Simulation summary

Task: estimate the GGA-PBEsol result for tetragonal VNa2RbO4 (#121).
Answer: average volume per atom 15.6 Å³ per atom

Measurements on unstrained KNbO3 (P4mm) find a volume of 12.98 Å³/atom (diffraction).
Task: estimate the GGA-PBEsol result for cubic potassium metaniobate (KNbO3) (#221) (-0.5% uniaxial strain along [001]).
Answer: average volume per atom 12.6 Å³ per atom

Experimentally, EuOBr (P4/nmm) has a volume of 20.57 Å³/atom (diffraction).
Q: What does rev-vdW-DF2 give for tetragonal europium(III) oxybromide (EuOBr) (#129)?
A: The average volume per atom is 20.3 Å³ per atom.

Q: What does r²SCAN give for tetragonal GaNaTe2 (#115)?
A: The average volume per atom is 34.1 Å³ per atom.

When ZnAs2 (P21/c) is measured, the volume is 23.29 Å³/atom (diffraction).
Task: estimate the LDA result for cubic zinc diarsenide (ZnAs2) (#205).
Answer: average volume per atom 18.6 Å³ per atom

Task: estimate the PET-OMat-S (machine-learned potential) result for orthorhombic Ni2Pd3PtSi3 (#38) (+0.75% biaxial strain in the (001) plane).
Answer: average volume per atom 13.5 Å³ per atom

In the lab, Cs2UO2Cl4 (C2/m) shows a volume of 29.24 Å³/atom (diffraction).
Q: What does r²SCAN give for monoclinic caesium uranyl chloride (Cs2UO2Cl4) (#12)?
A: The average volume per atom is 29.7 Å³ per atom.

Q: What does HSE give for orthorhombic SnAg2SrS4 (#23) (-0.8% uniaxial strain along [010])?
A: The average volume per atom is 24.2 Å³ per atom.

Q: What does SevenNet-0 (machine-learned potential) give for SrAu2GeS2Se2 (P21212) (P21212 order with 46% unlike pairs) (remark: doubtful: it relaxed to a cell whose proportions differ from the given one's by over 8%)?
A: The average volume per atom is 30.3 Å³ per atom.

Task: estimate the HSE result for rhombohedral LiH3N3C3Se3Cl (#160).
Answer: average volume per atom 19.1 Å³ per atom

Q: What does PET-OMat-S (machine-learned potential) give for rhombohedral In4Ir3 (#166)?
A: The average volume per atom is 19.1 Å³ per atom.

Q: What does r²SCAN+D3(BJ) give for orthorhombic Sc4As3S (#65)?
A: The average volume per atom is 19.5 Å³ per atom.